When Ag3 Cs2 In5 Te10 in C2/c, #15 (temperature: 300) is calculated with Boltzmann equation in PET-MAD, on a structure that the potential relaxed and DFT didn't, the directionally averaged lattice contribution to the thermal conductivity at room temperature (MLFF + BTE) is 0.35 W/m·K, the maximum directional lattice thermal conductivity κ_lat at room temperature (BTE with MLIP force constants) is 0.45 W/m·K, the LTC in the most thermally resistive direction at room temperature from the phonon Boltzmann equation with MLIP force constants is 0.22 W/m·K, the ratio of largest to smallest principal lattice thermal conductivity at room temperature from the phonon Boltzmann equation with a machine-learnt potential is 2.01, the Tr(κL)/3 of the isotope-pure crystal at room temperature from the phonon Boltzmann equation with an ML interatomic potential is 0.35 W/m·K and the mean relative phonon linewidth at room temperature (BTE, machine-learning potential) is 4.44 %.
We ran Boltzmann equation in PET-MAD, on a structure that the potential relaxed and DFT didn't on Ag1 Mg4 O12 V3 in I4̄2d, #122 (temperature: 300) and found that its directionally averaged lattice contribution to the thermal conductivity at room temperature (MLFF + BTE) is 3.22 W/m·K, its maximum directional lattice thermal conductivity κ_lat at room temperature (BTE with MLIP force constants) is 3.55 W/m·K, its LTC in the most thermally resistive direction at room temperature from the phonon Boltzmann equation with MLIP force constants is 2.56 W/m·K, its ratio of largest to smallest principal lattice thermal conductivity at room temperature from the phonon Boltzmann equation with a machine-learnt potential is 1.38, its Tr(κL)/3 of the isotope-pure crystal at room temperature from the phonon Boltzmann equation with an ML interatomic potential is 3.23 W/m·K and its mean relative phonon linewidth at room temperature (BTE, machine-learning potential) is 2.28 %.
We ran Boltzmann equation in PET-MAD, on a structure that the potential relaxed and DFT didn't on Be3 Ge1 P2 S2 in P4̄m2, #115 (temperature: 300) and found that its directionally averaged lattice contribution to the thermal conductivity at room temperature (MLFF + BTE) is 56.60 W/m·K, its maximum directional lattice thermal conductivity κ_lat at room temperature (BTE with MLIP force constants) is 70.75 W/m·K, its LTC in the most thermally resistive direction at room temperature from the phonon Boltzmann equation with MLIP force constants is 28.30 W/m·K, its ratio of largest to smallest principal lattice thermal conductivity at room temperature from the phonon Boltzmann equation with a machine-learnt potential is 2.50, its Tr(κL)/3 of the isotope-pure crystal at room temperature from the phonon Boltzmann equation with an ML interatomic potential is 63.49 W/m·K and its mean relative phonon linewidth at room temperature (BTE, machine-learning potential) is 0.33 %.
We ran Boltzmann equation in PET-MAD, on a structure that the potential relaxed and DFT didn't on Al1 O6 Sc1 Te1 in P4₂nm, #102 (temperature: 300) and found that its directionally averaged lattice contribution to the thermal conductivity at room temperature (MLFF + BTE) is 15.85 W/m·K, its maximum directional lattice thermal conductivity κ_lat at room temperature (BTE with MLIP force constants) is 16.34 W/m·K, its LTC in the most thermally resistive direction at room temperature from the phonon Boltzmann equation with MLIP force constants is 14.86 W/m·K, its ratio of largest to smallest principal lattice thermal conductivity at room temperature from the phonon Boltzmann equation with a machine-learnt potential is 1.10, its Tr(κL)/3 of the isotope-pure crystal at room temperature from the phonon Boltzmann equation with an ML interatomic potential is 16.09 W/m·K and its mean relative phonon linewidth at room temperature (BTE, machine-learning potential) is 1.11 %.
When Au1 Na1 O2 in C2/m, #12 (temperature: 300) is calculated with Boltzmann equation in PET-MAD, on a structure that the potential relaxed and DFT didn't, the directionally averaged lattice contribution to the thermal conductivity at room temperature (MLFF + BTE) is 15.55 W/m·K, the maximum directional lattice thermal conductivity κ_lat at room temperature (BTE with MLIP force constants) is 37.76 W/m·K, the LTC in the most thermally resistive direction at room temperature from the phonon Boltzmann equation with MLIP force constants is 3.16 W/m·K, the ratio of largest to smallest principal lattice thermal conductivity at room temperature from the phonon Boltzmann equation with a machine-learnt potential is 11.95, the Tr(κL)/3 of the isotope-pure crystal at room temperature from the phonon Boltzmann equation with an ML interatomic potential is 15.56 W/m·K and the mean relative phonon linewidth at room temperature (BTE, machine-learning potential) is 2.83 %.
When InGa3N4 in P-4m2 (temperature: 300) is calculated with Boltzmann equation in PET-MAD, on a structure that the potential relaxed and DFT didn't, the directionally averaged lattice contribution to the thermal conductivity at room temperature (MLFF + BTE) is 89.78 W/m·K, the maximum directional lattice thermal conductivity κ_lat at room temperature (BTE with MLIP force constants) is 103.05 W/m·K, the LTC in the most thermally resistive direction at room temperature from the phonon Boltzmann equation with MLIP force constants is 63.24 W/m·K, the ratio of largest to smallest principal lattice thermal conductivity at room temperature from the phonon Boltzmann equation with a machine-learnt potential is 1.63, the Tr(κL)/3 of the isotope-pure crystal at room temperature from the phonon Boltzmann equation with an ML interatomic potential is 103.28 W/m·K and the mean relative phonon linewidth at room temperature (BTE, machine-learning potential) is 0.20 %. When In0.25Ga0.75N (alloy, P63mc) is measured, the thermal conductivity is 2.8 W/(m K) (film, 608 nm, 295 K, time-domain thermoreflectance).
When Cu2 F6 Mg1 in P2₁/c, #14 (temperature: 300) is calculated with Boltzmann equation in PET-MAD, on a structure that the potential relaxed and DFT didn't, the directionally averaged lattice contribution to the thermal conductivity at room temperature (MLFF + BTE) is 3.55 W/m·K, the maximum directional lattice thermal conductivity κ_lat at room temperature (BTE with MLIP force constants) is 4.58 W/m·K, the LTC in the most thermally resistive direction at room temperature from the phonon Boltzmann equation with MLIP force constants is 2.76 W/m·K, the ratio of largest to smallest principal lattice thermal conductivity at room temperature from the phonon Boltzmann equation with a machine-learnt potential is 1.66, the Tr(κL)/3 of the isotope-pure crystal at room temperature from the phonon Boltzmann equation with an ML interatomic potential is 3.55 W/m·K and the mean relative phonon linewidth at room temperature (BTE, machine-learning potential) is 3.33 %.
We ran Boltzmann equation in PET-MAD, on a structure that the potential relaxed and DFT didn't on Be1 Se1 in F4̄3m, #216 (temperature: 300) and found that its directionally averaged lattice contribution to the thermal conductivity at room temperature (MLFF + BTE) is 103.67 W/m·K, its maximum directional lattice thermal conductivity κ_lat at room temperature (BTE with MLIP force constants) is 103.67 W/m·K, its LTC in the most thermally resistive direction at room temperature from the phonon Boltzmann equation with MLIP force constants is 103.67 W/m·K, its ratio of largest to smallest principal lattice thermal conductivity at room temperature from the phonon Boltzmann equation with a machine-learnt potential is 1.00, its Tr(κL)/3 of the isotope-pure crystal at room temperature from the phonon Boltzmann equation with an ML interatomic potential is 242.93 W/m·K and its mean relative phonon linewidth at room temperature (BTE, machine-learning potential) is 0.18 %.
We ran Boltzmann equation in PET-MAD, on a structure that the potential relaxed and DFT didn't on LaGeAsO6 in P-6c2 (temperature: 300) and found that its directionally averaged lattice contribution to the thermal conductivity at room temperature (MLFF + BTE) is 11.55 W/m·K, its maximum directional lattice thermal conductivity κ_lat at room temperature (BTE with MLIP force constants) is 12.62 W/m·K, its LTC in the most thermally resistive direction at room temperature from the phonon Boltzmann equation with MLIP force constants is 9.41 W/m·K, its ratio of largest to smallest principal lattice thermal conductivity at room temperature from the phonon Boltzmann equation with a machine-learnt potential is 1.34, its Tr(κL)/3 of the isotope-pure crystal at room temperature from the phonon Boltzmann equation with an ML interatomic potential is 11.62 W/m·K and its mean relative phonon linewidth at room temperature (BTE, machine-learning potential) is 1.11 %.
When Ga1 O4 Sb1 in P2₁/c, #14 (temperature: 300) is calculated with Boltzmann equation in PET-MAD, on a structure that the potential relaxed and DFT didn't, the directionally averaged lattice contribution to the thermal conductivity at room temperature (MLFF + BTE) is 19.08 W/m·K, the maximum directional lattice thermal conductivity κ_lat at room temperature (BTE with MLIP force constants) is 24.22 W/m·K, the LTC in the most thermally resistive direction at room temperature from the phonon Boltzmann equation with MLIP force constants is 15.63 W/m·K, the ratio of largest to smallest principal lattice thermal conductivity at room temperature from the phonon Boltzmann equation with a machine-learnt potential is 1.55, the Tr(κL)/3 of the isotope-pure crystal at room temperature from the phonon Boltzmann equation with an ML interatomic potential is 19.27 W/m·K and the mean relative phonon linewidth at room temperature (BTE, machine-learning potential) is 1.12 %.
We ran Boltzmann equation in PET-MAD, on a structure that the potential relaxed and DFT didn't on Ir4 Li1 Mg1 Ta1 Ti1 in P4/mmm, #123 (temperature: 300) and found that its directionally averaged lattice contribution to the thermal conductivity at room temperature (MLFF + BTE) is 12.72 W/m·K, its maximum directional lattice thermal conductivity κ_lat at room temperature (BTE with MLIP force constants) is 13.05 W/m·K, its LTC in the most thermally resistive direction at room temperature from the phonon Boltzmann equation with MLIP force constants is 12.06 W/m·K, its ratio of largest to smallest principal lattice thermal conductivity at room temperature from the phonon Boltzmann equation with a machine-learnt potential is 1.08, its Tr(κL)/3 of the isotope-pure crystal at room temperature from the phonon Boltzmann equation with an ML interatomic potential is 12.94 W/m·K and its mean relative phonon linewidth at room temperature (BTE, machine-learning potential) is 0.55 %.
We ran Boltzmann equation in PET-MAD, on a structure that the potential relaxed and DFT didn't on Cs1 Rb1 Te3 Zr1 in P2₁/c, #14 (temperature: 300) and found that its directionally averaged lattice contribution to the thermal conductivity at room temperature (MLFF + BTE) is 0.43 W/m·K, its maximum directional lattice thermal conductivity κ_lat at room temperature (BTE with MLIP force constants) is 0.72 W/m·K, its LTC in the most thermally resistive direction at room temperature from the phonon Boltzmann equation with MLIP force constants is 0.26 W/m·K, its ratio of largest to smallest principal lattice thermal conductivity at room temperature from the phonon Boltzmann equation with a machine-learnt potential is 2.83, its Tr(κL)/3 of the isotope-pure crystal at room temperature from the phonon Boltzmann equation with an ML interatomic potential is 0.44 W/m·K and its mean relative phonon linewidth at room temperature (BTE, machine-learning potential) is 7.81 %.
We ran Boltzmann equation in PET-MAD, on a structure that the potential relaxed and DFT didn't on Hf1 S3 in P2₁/m, #11 (temperature: 300) and found that its directionally averaged lattice contribution to the thermal conductivity at room temperature (MLFF + BTE) is 10.47 W/m·K, its maximum directional lattice thermal conductivity κ_lat at room temperature (BTE with MLIP force constants) is 21.50 W/m·K, its LTC in the most thermally resistive direction at room temperature from the phonon Boltzmann equation with MLIP force constants is 0.72 W/m·K, its ratio of largest to smallest principal lattice thermal conductivity at room temperature from the phonon Boltzmann equation with a machine-learnt potential is 29.73, its Tr(κL)/3 of the isotope-pure crystal at room temperature from the phonon Boltzmann equation with an ML interatomic potential is 10.56 W/m·K and its mean relative phonon linewidth at room temperature (BTE, machine-learning potential) is 1.30 %.
We ran Boltzmann equation in PET-MAD, on a structure that the potential relaxed and DFT didn't on Cu1 F4 Mg1 in C2/m, #12 (temperature: 300) and found that its directionally averaged lattice contribution to the thermal conductivity at room temperature (MLFF + BTE) is 8.63 W/m·K, its maximum directional lattice thermal conductivity κ_lat at room temperature (BTE with MLIP force constants) is 11.58 W/m·K, its LTC in the most thermally resistive direction at room temperature from the phonon Boltzmann equation with MLIP force constants is 5.62 W/m·K, its ratio of largest to smallest principal lattice thermal conductivity at room temperature from the phonon Boltzmann equation with a machine-learnt potential is 2.06, its Tr(κL)/3 of the isotope-pure crystal at room temperature from the phonon Boltzmann equation with an ML interatomic potential is 8.68 W/m·K and its mean relative phonon linewidth at room temperature (BTE, machine-learning potential) is 2.17 %.
When Al4 Ga1 N5 in R3m, #160 (temperature: 300, grain: 20) is calculated with Boltzmann equation in PET-MAD, on a structure that the potential relaxed and DFT didn't, the directionally averaged lattice contribution to the thermal conductivity at room temperature (MLFF + BTE) is 132.86 W/m·K, the maximum directional lattice thermal conductivity κ_lat at room temperature (BTE with MLIP force constants) is 166.86 W/m·K, the LTC in the most thermally resistive direction at room temperature from the phonon Boltzmann equation with MLIP force constants is 64.85 W/m·K, the ratio of largest to smallest principal lattice thermal conductivity at room temperature from the phonon Boltzmann equation with a machine-learnt potential is 2.57, the Tr(κL)/3 of the isotope-pure crystal at room temperature from the phonon Boltzmann equation with an ML interatomic potential is 137.65 W/m·K and the mean relative phonon linewidth at room temperature (BTE, machine-learning potential) is 0.20 %.
We ran Boltzmann equation in PET-MAD, on a structure that the potential relaxed and DFT didn't on MgSiN2 in Pna21 (temperature: 300) and found that its directionally averaged lattice contribution to the thermal conductivity at room temperature (MLFF + BTE) is 50.11 W/m·K, its maximum directional lattice thermal conductivity κ_lat at room temperature (BTE with MLIP force constants) is 51.55 W/m·K, its LTC in the most thermally resistive direction at room temperature from the phonon Boltzmann equation with MLIP force constants is 47.48 W/m·K, its ratio of largest to smallest principal lattice thermal conductivity at room temperature from the phonon Boltzmann equation with a machine-learnt potential is 1.09, its Tr(κL)/3 of the isotope-pure crystal at room temperature from the phonon Boltzmann equation with an ML interatomic potential is 52.29 W/m·K and its mean relative phonon linewidth at room temperature (BTE, machine-learning potential) is 0.45 %.
When Al2 H12 Li3 Na3 in Ia3̄d, #230 (temperature: 300) is calculated with Boltzmann equation in PET-MAD, on a structure that the potential relaxed and DFT didn't, the directionally averaged lattice contribution to the thermal conductivity at room temperature (MLFF + BTE) is 3.17 W/m·K, the maximum directional lattice thermal conductivity κ_lat at room temperature (BTE with MLIP force constants) is 3.17 W/m·K, the LTC in the most thermally resistive direction at room temperature from the phonon Boltzmann equation with MLIP force constants is 3.17 W/m·K, the ratio of largest to smallest principal lattice thermal conductivity at room temperature from the phonon Boltzmann equation with a machine-learnt potential is 1.00, the Tr(κL)/3 of the isotope-pure crystal at room temperature from the phonon Boltzmann equation with an ML interatomic potential is 3.17 W/m·K and the mean relative phonon linewidth at room temperature (BTE, machine-learning potential) is 4.34 %.
We ran Boltzmann equation in PET-MAD, on a structure that the potential relaxed and DFT didn't on Hg1 Mg1 P2 Zn1 in I4₁/acd, #142 (temperature: 300) and found that its directionally averaged lattice contribution to the thermal conductivity at room temperature (MLFF + BTE) is 0.41 W/m·K, its maximum directional lattice thermal conductivity κ_lat at room temperature (BTE with MLIP force constants) is 0.41 W/m·K, its LTC in the most thermally resistive direction at room temperature from the phonon Boltzmann equation with MLIP force constants is 0.40 W/m·K, its ratio of largest to smallest principal lattice thermal conductivity at room temperature from the phonon Boltzmann equation with a machine-learnt potential is 1.02, its Tr(κL)/3 of the isotope-pure crystal at room temperature from the phonon Boltzmann equation with an ML interatomic potential is 0.41 W/m·K and its mean relative phonon linewidth at room temperature (BTE, machine-learning potential) is 5.81 %.
We ran Boltzmann equation in PET-MAD, on a structure that the potential relaxed and DFT didn't on Cu1 Ga1 Hg2 Te4 in I4̄2m, #121 (temperature: 300) and found that its directionally averaged lattice contribution to the thermal conductivity at room temperature (MLFF + BTE) is 1.40 W/m·K, its maximum directional lattice thermal conductivity κ_lat at room temperature (BTE with MLIP force constants) is 1.59 W/m·K, its LTC in the most thermally resistive direction at room temperature from the phonon Boltzmann equation with MLIP force constants is 1.02 W/m·K, its ratio of largest to smallest principal lattice thermal conductivity at room temperature from the phonon Boltzmann equation with a machine-learnt potential is 1.56, its Tr(κL)/3 of the isotope-pure crystal at room temperature from the phonon Boltzmann equation with an ML interatomic potential is 1.41 W/m·K and its mean relative phonon linewidth at room temperature (BTE, machine-learning potential) is 3.84 %.
When MgRhIrS4 in Imma (temperature: 300) is calculated with Boltzmann equation in PET-MAD, on a structure that the potential relaxed and DFT didn't, the directionally averaged lattice contribution to the thermal conductivity at room temperature (MLFF + BTE) is 19.26 W/m·K, the maximum directional lattice thermal conductivity κ_lat at room temperature (BTE with MLIP force constants) is 20.60 W/m·K, the LTC in the most thermally resistive direction at room temperature from the phonon Boltzmann equation with MLIP force constants is 18.44 W/m·K, the ratio of largest to smallest principal lattice thermal conductivity at room temperature from the phonon Boltzmann equation with a machine-learnt potential is 1.12, the Tr(κL)/3 of the isotope-pure crystal at room temperature from the phonon Boltzmann equation with an ML interatomic potential is 19.44 W/m·K and the mean relative phonon linewidth at room temperature (BTE, machine-learning potential) is 0.46 %.
When Al3 Cl1 O12 Si3 Tl4 in P4̄3n, #218 (temperature: 300) is calculated with Boltzmann equation in PET-MAD, on a structure that the potential relaxed and DFT didn't, the directionally averaged lattice contribution to the thermal conductivity at room temperature (MLFF + BTE) is 1.59 W/m·K, the maximum directional lattice thermal conductivity κ_lat at room temperature (BTE with MLIP force constants) is 1.59 W/m·K, the LTC in the most thermally resistive direction at room temperature from the phonon Boltzmann equation with MLIP force constants is 1.59 W/m·K, the ratio of largest to smallest principal lattice thermal conductivity at room temperature from the phonon Boltzmann equation with a machine-learnt potential is 1.00, the Tr(κL)/3 of the isotope-pure crystal at room temperature from the phonon Boltzmann equation with an ML interatomic potential is 1.59 W/m·K and the mean relative phonon linewidth at room temperature (BTE, machine-learning potential) is 3.23 %.
We ran Boltzmann equation in PET-MAD, on a structure that the potential relaxed and DFT didn't on Al2 Be1 Ge1 N4 in Pmn2₁, #31 (temperature: 300) and found that its directionally averaged lattice contribution to the thermal conductivity at room temperature (MLFF + BTE) is 71.27 W/m·K, its maximum directional lattice thermal conductivity κ_lat at room temperature (BTE with MLIP force constants) is 75.74 W/m·K, its LTC in the most thermally resistive direction at room temperature from the phonon Boltzmann equation with MLIP force constants is 64.44 W/m·K, its ratio of largest to smallest principal lattice thermal conductivity at room temperature from the phonon Boltzmann equation with a machine-learnt potential is 1.18, its Tr(κL)/3 of the isotope-pure crystal at room temperature from the phonon Boltzmann equation with an ML interatomic potential is 77.61 W/m·K and its mean relative phonon linewidth at room temperature (BTE, machine-learning potential) is 0.31 %.
We ran Boltzmann equation in PET-MAD, on a structure that the potential relaxed and DFT didn't on O5 V2 in C2/c, #15 (temperature: 300) and found that its directionally averaged lattice contribution to the thermal conductivity at room temperature (MLFF + BTE) is 6.00 W/m·K, its maximum directional lattice thermal conductivity κ_lat at room temperature (BTE with MLIP force constants) is 8.30 W/m·K, its LTC in the most thermally resistive direction at room temperature from the phonon Boltzmann equation with MLIP force constants is 3.87 W/m·K, its ratio of largest to smallest principal lattice thermal conductivity at room temperature from the phonon Boltzmann equation with a machine-learnt potential is 2.14, its Tr(κL)/3 of the isotope-pure crystal at room temperature from the phonon Boltzmann equation with an ML interatomic potential is 6.00 W/m·K and its mean relative phonon linewidth at room temperature (BTE, machine-learning potential) is 2.61 %. In experiments on O5 V2 (Pmmn), the thermal conductivity is 4.4 W/(m K) (298 K).
We ran Boltzmann equation in PET-MAD, on a structure that the potential relaxed and DFT didn't on Ca1 O2 Sr1 in R3̄m, #166 (temperature: 300) and found that its directionally averaged lattice contribution to the thermal conductivity at room temperature (MLFF + BTE) is 8.16 W/m·K, its maximum directional lattice thermal conductivity κ_lat at room temperature (BTE with MLIP force constants) is 8.35 W/m·K, its LTC in the most thermally resistive direction at room temperature from the phonon Boltzmann equation with MLIP force constants is 7.80 W/m·K, its ratio of largest to smallest principal lattice thermal conductivity at room temperature from the phonon Boltzmann equation with a machine-learnt potential is 1.07, its Tr(κL)/3 of the isotope-pure crystal at room temperature from the phonon Boltzmann equation with an ML interatomic potential is 8.21 W/m·K and its mean relative phonon linewidth at room temperature (BTE, machine-learning potential) is 2.58 %.